Calculated properties

Task: estimate the LDA result for ZrZnInAl (Pmmm).
Answer: electronic DOS in a window of about ±0.4 eV centered on the Fermi energy 0.284 states/eV per atom

Q: What does PBEsol give for Y2IrSi2 (P4/mbm) (remark: doubtful: the cell is unstable against strain in DFT)?
A: The elastic modulus C11 is -222.1 GPa, the elastic modulus C12 is 554.6 GPa, the elastic modulus C13 is 82.42 GPa, the elastic modulus C33 is 222.0 GPa and the elastic modulus C44 is 89.53 GPa.

Q: What does PBEsol+DMFT give for a Ru dopant on an In site (site 1 of 2) in super-Cmcm indium(III) antimonide (substitution level 1/12)?
A: The largest local d moment surviving at long times in the paramagnet is 0.117 μ_B and the instantaneous d-shell moment (maximum over sites) is 1.442 μ_B.

Task: estimate the PET-OMat-S (machine-learned potential) result for the (10-10) surface of Sc2RhGa3 (P63/mmc) (4.5 Å film).
Answer: surface energy 1.13 J m⁻²

Task: estimate the sX-LDA result for ZnAl2Se4 (zinc aluminum selenide) (I-42m).
Answer: calculated lowest direct bandgap 2.679 eV
When ZnAl2Se4 (I-4) is measured, the band gap is 3.52 eV (13 K, optical energy gap).

Task: estimate the HSE06 result for a (10-10)-oriented slab of CsBr (cesium bromide) (approximately 13 Å thick, with Tl on the outermost Cs sites).
Answer: electron affinity χ 1.88 eV

Task: estimate the r2SCAN result for neutral interstitial H in MgHfNi4 (F-43m) (pure-element reservoirs, 24-atom supercell).
Answer: defect formation energy 0.32 eV

Q: What does N12 give for neutral interstitial C in Pt3Ag (P-6m2) (platinum-rich, 36 atoms/cell) (remark: doubtful: it includes the strain energy of another functional's geometry)?
A: The defect formation energy is 1.03 eV.

Task: estimate the r2SCAN result for YAlSi (110) (I41md) (4.3 Å slab).
Answer: mean NN distance 2.610 Å, film thickness t from the outermost nuclear positions 2.792 Å and separation of the closest pair of atoms 2.421 Å

Q: What does PBEsol+SOC give for Ni2MnGa (I4/mmm)?
A: The electronic DOS in a window of about ±0.2 eV centered on the Fermi energy is 0.476 states/eV per atom, the largest single-site spin moment (m_max) is 3.205 μ_B and the maximum absolute m_orb over all atomic sites is 0.030 μ_B.
As measured, Ni2MnGa (L2_1 austenite, Fm-3m) has an ordered moment of 3.84 μB (for Mn, neutron diffraction).

Q: What does PET-OMAD-S (machine-learned potential) give for a neutral Ir vacancy in IrPdZnSn (I-4m2) (32-atom cell, from the pure elements)?
A: The defect formation energy is 0.62 eV.

Q: What does GFN1-xTB (tight binding) give for NiCu6 (P-1)?
A: The atomic volume is 13.7 Å³ per atom.

Q: What does HSE12s give for a (11-20)-oriented slab of YHfP2 (around 8 Å in thickness, indices relative to the ordered structure's axes)?
A: The work function φ is 3.69 eV.

Q: What does HISS give for RuIr3 (110) (P4/mmm) (3.8 Å slab)?
A: The work function φ is 5.65 eV.

Q: What does PBEsol give for a (101)-oriented slab of Co2PtNi2Al5 (≈8-Å-thick layer with the outermost Al substituted by Fe, indices in the ordered crystal's lattice basis)?
A: The work function φ is 4.34 eV.

Task: estimate the r²SCAN+D3(BJ)+SOC result for BaCa2Br6 (11-20) (P-31m) (11.0 Å slab).
Answer: IP 7.22 eV